Simulation summary

Compound, Space group, System, experiment, Theory, Remark, Result
ordered Hf3Zr0.5Ti0.5P, P4/mmm, -, -, HSE06, -, E_f -0.28 eV/atom
In4BPSb4, R3m, -, -, PET-OMat-S (machine-learned potential), without LO-TO splitting, highest optical phonon frequency at Γ 506 cm^-1
KInBiH, P3m1, -, -, r2SCAN, -, bulk modulus B 21 GPa
CdZn5S5Se, P3m1, -, -, Stillinger-Weber (force field), -, min. optical phonon freq. at Γ (imag. as negative) 39.69 cm^-1
Hg3SnSe2Br6, C2/m, -, -, PBEsol, -, electron effective mass 0.50 m_0
ordered Mg0.5Cd0.5CN2, R-3m, -, -, PBEsol, -, density ρ 3.751 g/cm³; mean nearest-neighbor separation 1.496 Å; a 3.394 Å; c-axis length 28.85 Å; avg. NN distance at the Cd site (6 neighbors) 2.328 Å
Cs2BaPb2Te4, C2/m, -, -, AM05, -, calculated lowest direct bandgap 0.893 eV
AgCu2PSe4, P-42m, -, -, optB88-vdW, doubtful: the gap is so narrow that the bands may be crossed or inverted, calculated lowest direct bandgap 0.022 eV
Na2AgBiS4, P-42c, P-4 order with 67% unlike pairs, -, AM05, doubtful: the gap is so narrow that the bands may be inverted, direction-averaged hole mass m_h (harmonic mean) 1.789 m_0
InGaPAs, Cm, +3% uniaxial strain along [001], -, r2SCAN, -, calculated lowest direct bandgap 0.358 eV
HgCdZnSe3, Imm2, -, -, HLE17, -, direction-averaged hole mass m_h (harmonic mean) 0.276 m_0
Ti2NiF9, P-3m1, -, -, PBEsol, -, bulk modulus B 87 GPa
Cu12In3Sn, P4/mmm, -, -, SevenNet-l3i5 (machine-learned potential), -, c44 28.45 GPa; Poisson's ratio (Voigt–Reuss–Hill average) 0.396; polycrystalline longitudinal sound velocity 4.056 km s⁻¹; transverse wave speed c_T in a polycrystalline solid 1.682 km s⁻¹; Debye temperature Θ_D from the average sound velocity 232.9 K
BaCaZnS3, Cmcm, -, -, PET-MAD-S 1.6 (machine-learned potential), -, V/N 24.6 Å3/atom
γ′-TiCo3, -, -, volume = 11.80 Å³/atom (diffraction), CHGNet 0.3.0 (machine-learned potential), -, V/N 11.6 Å3/atom
ordered SrPdSi0.5Ge2.5, Amm2, -, -, r2SCAN, -, V/N 20.3 Å3/atom
NaAu5Zn, I-4m2, on the lattice of SrAu5Zn, -, r2SCAN+rVV10, "doubtful: the k-mesh, or the interpolation on it, may be too coarse", electronic density of states near the Fermi level (within about 0.2 eV) 0.242 states/eV per atom
Hf2Ti2NbN5, R-3m, "+2.4% biaxial strain in the (0001) plane, other dimensions held", -, PET-MAD-S 1.6 (machine-learned potential), -, total energy per atom referenced to zero strain 18.66 meV atom⁻¹; avg. in-plane stress (+ = tension) 11.28 GPa
ScTaPt4Ga2, P-6m2, -, -, HSE12s+SOC, -, calculated electronic band gap 0.00 eV
Li2CoCrO4, C2/m, +1.5% uniaxial strain along [001], -, HSE06, -, maximum spin magnetic moment on a single atom 2.822 Bohr magnetons
C8O4Te2, Pnnm, +2% biaxial strain in the (001) plane, -, r2SCAN+D3(BJ), -, total energy per atom referenced to zero strain 0.879 meV atom⁻¹; avg. in-plane stress (+ = tension) 0.403 GPa
Sn4PbTe5, I4/mmm, -, -, PBEsol, -, calculated electronic band gap 0.00 eV
Y2OsPt3Si4, P-4m2, -, -, HSE06, without LO-TO splitting, highest optical phonon frequency at Γ 451 cm^-1
tin monotelluride (SnTe), F-43m, -, SnTe (Fm-3m): volume = 31.11 Å³/atom (diffraction), MS-B86bl, -, V/N 46.4 Å3/atom
Sc3SnP2, P63/mmc, -, -, r2SCAN, -, E_f -1.39 eV/atom
CoGa2Al6, P-62m, -, -, MACE-MPA-0 (machine-learned potential), -, bulk modulus B 80 GPa
MoPt4, R-3m, -, -, r2SCAN, -, V/N 15.3 Å3/atom
TiNbZn4, F-43m, -, -, PBEsol, -, E_f -0.16 eV/atom
AuPd4, Immm, -, -, PET-OMat-S (machine-learned potential), -, E_f -0.04 eV/atom
Cd6ZnS2Se5, R3m, -3.6% biaxial strain in the (0001) plane, -, Stillinger-Weber (force field), -, total energy per atom referenced to zero strain 27.83 meV atom⁻¹; avg. in-plane stress (+ = tension) -4.881 GPa
NiPt3, P4/nmm, on the lattice of IrPt3, -, r2SCAN, -, calculated electronic band gap 0.00 eV
HfPt2S2Se4, P3m1, -0.8% biaxial strain in the (0001) plane, -, HSE06+D3, -, out-of-plane strain normal to (0001) 1.141 %